First-principles data

Formula, Space group, Functional, Result, experimental value
Sc3Ir2In3 intermetallic, P-62m, r2SCAN, plasma frequency 4.69 eV; rms Fermi velocity 5.32 ×10⁵ m/s; resistivity times mean free path 12.6 ×10⁻¹⁶ Ω m²; lowest plasma frequency 4.09 eV; highest plasma frequency 5.70 eV; resistivity times mean free path along best axis 9.36 ×10⁻¹⁶ Ω m², -
copper aluminate spinel, -, r2SCAN, reflectance (450 nm) 12 %; reflectance (550 nm) 9 %; reflectance (633 nm) 9 %; reflectance (650 nm) 8 %, -
MgCrIr2 intermetallic, P4/mmm, r2SCAN, log moment slope with log volume 0.80; hydrostatic bulk modulus 192 GPa, -
Zr5Co2Bi2 intermetallic, Cmce, r2SCAN, states at Fermi level with spin-orbit coupling 0.73 per eV per atom, -
calcium scandium ruthenium oxide (Ca2ScRuO6), P21/c, r2SCAN, quadrupole coupling size (Sc) 3.35 MHz; highest NQR line (Sc) 0.709 MHz; field gradient Vzz (Ru) -0.94 ×10²¹ V/m²; field gradient's asymmetry (Ru) 0.63; quadrupole coupling size (Ru) 10.5 MHz; highest NQR line (Ru) 2.95 MHz, -
sodium chromium fluoride (Na2CrF8), C2/m, r2SCAN, theoretical least direct gap 0.65 eV, -
CaLa2Mg2 intermetallic, Cmcm, r2SCAN, nearest neighbours (Ca–Mg) 3.42 Å; nearest neighbours (La–Mg) 3.42 Å, -
FeCuZn intermetallic, I4mm, r2SCAN, mean Bader basin volume (Fe) 12.0 Å³; mean Bader basin volume (Cu) 12.4 Å³; mean Bader basin volume (Zn) 12.4 Å³, -
CCl3Gd3, I4132, r2SCAN, field gradient Vzz (Cl) 2.52 ×10²¹ V/m²; field gradient's asymmetry (Cl) 0.46; quadrupole coupling size (Cl) 4.98 MHz; highest NQR line (Cl) 2.58 MHz, -
H2Rb2SeTe, Pm, r²SCAN+rVV10, theoretical least direct gap with spin-orbit coupling 2.78 eV, -
K2CeSi3O9, P63/m, r2SCAN, mean Bader charge (K) 0.89 e; mean Bader charge (Ce) 2.52 e; mean Bader charge (Si) 3.32 e; mean Bader charge (O) -1.58 e, -
C4H4BrKN2O3, P21/c, r²SCAN+rVV10, volume 12 Å³/atom, "volume 12.91 Å³/atom (298 K, diffraction)"
Zr2TiTe6, C2/m, r²SCAN+rVV10, interband ε2 (0.5 eV) 3.9; interband ε2 (0.75 eV) 14; interband ε2 (1 eV) 21; interband ε2 (1.25 eV) 23; interband ε2 (1.5 eV) 21; interband ε2 (2 eV) 6.9, -
CaMg4Ag2 intermetallic, Cmmm, r2SCAN, volume 23 Å³/atom, -
AsCl3F2Rb2, P-1, r²SCAN+rVV10 shifted to the HSE06 gap, refractive index at long wavelengths 1.79; electronic permittivity 3.19; refractive index at 589 nm 1.83; birefringence at long wavelengths 0.046; birefringence at 589 nm 0.057; Abbe number 23, -
AsLaNRu2, Cmcm, r2SCAN, mean interband ε2 from 800 to 2500 nm 36, -
erbium osmium bromide (Er4OsBr4), C2/c, r²SCAN+rVV10, electron effective mass 2.80 m_e, -
Pd15CuIn4 intermetallic, P4/mmm, r2SCAN, "electrons per atom (filled shells, Pd 4d) 9.4; band centre from the Fermi level (filled shells, Pd 4d) -2.53 eV; electrons per atom (filled shells, Cu 3d) 9.7; band centre from the Fermi level (filled shells, Cu 3d) -2.27 eV; electrons per atom (filled shells, In 5s) 1.1; band centre from the Fermi level (filled shells, In 5s) -6.10 eV", -
barium thulium osmium oxide (Ba3Tm2OsO9), P-3m1, r2SCAN, "sizes of spin moments without 4f moments (with spin-orbit coupling, Os) 0.84 μB; net spin moment without 4f moments (with spin-orbit coupling) 1.89 μB per formula unit", -
TlMnPuS3, P21/m, r²SCAN+rVV10, volume 26 Å³/atom, -
Y4Bi3 intermetallic, I-43d, r²SCAN+rVV10, states at the Fermi level per eV per atom of its element (Y 4d) 0.43; states at the Fermi level per eV per atom of its element (Bi 6s) 0.004; states at the Fermi level per eV per atom of its element (Bi 6p) 0.056, -
IO6PdRb, P312, r2SCAN, volume 16 Å³/atom, -
silver tin selenide (AgSn2Se4), I-4, r²SCAN+rVV10, interband ε2 (3 eV) 5.3; interband ε2 (5 eV) 9.6, -
lanthanum palladium antimonide (La3Pd2Sb4), C2/m, r²SCAN+rVV10, interband ε2 (0.5 eV) 35; interband ε2 (0.75 eV) 34; interband ε2 (1 eV) 28; interband ε2 (1.25 eV) 20; interband ε2 (1.5 eV) 18; interband ε2 (2 eV) 17, -
ordered SrTa0.5Nb0.5O3, Fm-3m, r2SCAN, volume 13 Å³/atom, -
TlMgAuSe2, P2/c, r²SCAN+rVV10, distance to the next valence band 0.22 eV, -
VCo6Ga intermetallic, P4/mmm, r2SCAN, states at the Fermi level per eV per atom of its element (V 3d) 0.63; states at the Fermi level per eV per atom of its element (Co 3d) 0.86; states at the Fermi level per eV per atom of its element (Ga 4s) 0.025; states at the Fermi level per eV per atom of its element (Ga 4p) 0.37, -
Al3NbO14Si2Sr3, P321, r2SCAN, bulk over shear modulus 1.90; longitudinal sound speed 6.70 km/s; transverse sound speed 3.72 km/s; mean sound speed 4.15 km/s; Debye temperature 528 K; minimum lattice thermal conductivity 1.4 W/(m K), -
vanadium manganese silicide (V6MnSi), Pm-3, r2SCAN, bulk modulus 172 GPa, -
MnZnGa intermetallic, Cmcm, r2SCAN, plasma frequency 4.00 eV; rms Fermi velocity 5.43 ×10⁵ m/s; resistivity times mean free path 18.5 ×10⁻¹⁶ Ω m²; lowest plasma frequency 2.90 eV; highest plasma frequency 5.21 eV; resistivity times mean free path along best axis 12.1 ×10⁻¹⁶ Ω m², -
Sc6AlBi2 intermetallic, P-62m, r2SCAN, interband ε2 (0.5 eV) 18; interband ε2 (0.75 eV) 23; interband ε2 (1 eV) 22; interband ε2 (1.25 eV) 15; interband ε2 (1.5 eV) 21; interband ε2 (2 eV) 16, -
potassium cadmium indium bromide (K3CdIn3Br8), R-3m, r²SCAN+rVV10, volume 37 Å³/atom, -